LiMgCu12Al2 in Imm2
functional: DFT-PBEsol
formation enthalpy: -0.13 eV per atom

Ni9Ga3BC2 in P-3m1
functional: DFT-PBEsol
formation enthalpy: -0.16 eV per atom

hexagonal La2RhAs2 in No. 194
functional: rev-vdW-DF2
remark: doubtful: it includes the strain energy of another functional's geometry
formation enthalpy: -1.25 eV per atom

orthorhombic MoCo3 in No. 59
functional: DFT-r2SCAN
formation enthalpy: 0.11 eV per atom
expt.: MoCo3 (P63/mmc): formation enthalpy = -21.2 kJ/mol (298 K, solid-electrolyte emf data)

monoclinic ordered Cd0.25Hg0.25Zn0.5S0.75Se0.25 in No. 8
functional: vdW-DF-cx
formation enthalpy: -0.64 eV per atom

monoclinic ordered SrPdSi1.5Ge1.5 in No. 5
functional: DFT-PBEsol
formation enthalpy: -0.60 eV per atom

Au2SnSb in R3m
functional: DFT-HSE06
remark: doubtful: it includes the strain energy of another functional's geometry
formation enthalpy: 0.01 eV per atom

Fe5Pt3Pd2 in P4/mmm
functional: MACE-MPA-0 (machine-learned potential)
formation enthalpy: -0.16 eV per atom